DFT results

crystal, symmetry, case, lab value, method, remark, result
Ni5Al3, Cmmm, -1% biaxial strain in the (100) plane, -, OFR2, -, atomic volume 11.2 Å³/atom
MnCo2FeN, P4/mmm, -, -, r²SCAN, -, density of states within about 0.2 eV of the Fermi energy 0.589 states/eV per atom; spin polarization near the Fermi level -60.07 %; largest single-site spin moment (m_max) 3.208 μB
AlInNa2SSe3, P1, -, -, r²SCAN, -, static dielectric constant κ 7.7
Ba2HfO6Zr, P4/mmm, "biaxial ε∥ = -2.4%, (001) plane", -, r²SCAN, -, ε⊥ (normal to the (001) plane) 1.350 %
wurtzite GaP, P63mc, "under uniaxial strain of +1.6% in the [11-20] direction, other dimensions fixed", "GaP (P63mc): band gap 2.19 eV (nanostructure, film, 10 K, photoluminescence excitation)", r²SCAN, -, calculated bandgap 1.57 eV
BaGa2, Fd-3m, -, -, HISS, -, calculated bandgap 0.00 eV
BrCl, Cmcm, "biaxial ε∥ = +1%, (100) plane", -, r2SCAN+D3(BJ), doubtful: it relaxed to a cell whose proportions differ from the given one's by over 8%, atomic volume 29.3 Å³/atom
Zr3V3SiAs2, P-62m, -, -, r²SCAN, -, atomic volume 16.7 Å³/atom
MoTa4, R-3m, "under uniaxial strain of +2.25% in the [11-20] direction, other dimensions fixed", -, SevenNet-l3i5 (machine-learned potential), -, strain energy 6.435 meV per atom; stress along the uniaxial loading direction (positive for tension) 4.981 GPa
GeO10Si3Sr2, P-1, -, -, PBEsol, doubtful, hole effective mass (harmonic mean over directions) 2.422 m0
KNaRb2Se2, P4mm, -, -, PBEsol, -, k at 193 nm 0.950
MgO3Si, C2/m, "biaxial ε∥ = +1.6%, (001) plane", "unstrained MgO3Si (R-3): highest zone-centre phonon 802 cm⁻¹ (powder, 293 K, Raman spectroscopy)", r²SCAN, without LO-TO splitting, highest Γ-point phonon frequency 1038 cm^-1